Simulation summary

Calculations on Y2Sc3GaN6 (space group C2/m) with HISS yield a calculated smallest direct gap of 2.199 eV.
Calculations on a (010)-oriented CuCd2GaS4 surface (space group Cm) (5.8 Å film) with HSE03 yield a calculated smallest direct gap of 1.746 eV.
With PBEsol+D3(BJ), we obtain for a sheet of 2H-SnS2 (space group P-3m1) (5 layers) a calculated smallest direct gap of 1.678 eV. In experiments on bulk SnS2 (P-3m1), the smallest direct gap is 2.88 eV (optical measurement).
Calculations on a (010)-oriented Ge3O4 surface (space group Pbam) (12.5 Å film) with hybrid DFT (HSE06) yield a calculated smallest direct gap of 2.675 eV.
Calculations on the (110) surface of CuBi3O6 (space group P2/m) (12.6 Å film) with DFT (r2SCAN) yield a calculated smallest direct gap of 0.554 eV.
With hybrid DFT (HSE06), we obtain for Sr2SbBr (space group R-3m) a calculated smallest direct gap of 1.649 eV.
Calculations on a (100)-oriented Sb2OS2 surface (space group Cmc2_1) (3.9 Å film) with WC (remark: doubtful: the cells may differ in a second way, such as a distortion that only some of them made, so their differences needn't come from the stated change) yield a calculated smallest direct gap of 1.947 eV.
Calculations on a (100)-oriented Cs2PdTe2 surface (space group Immm) (4.1 Å film) with DFT (r2SCAN) yield a calculated smallest direct gap of 0.576 eV.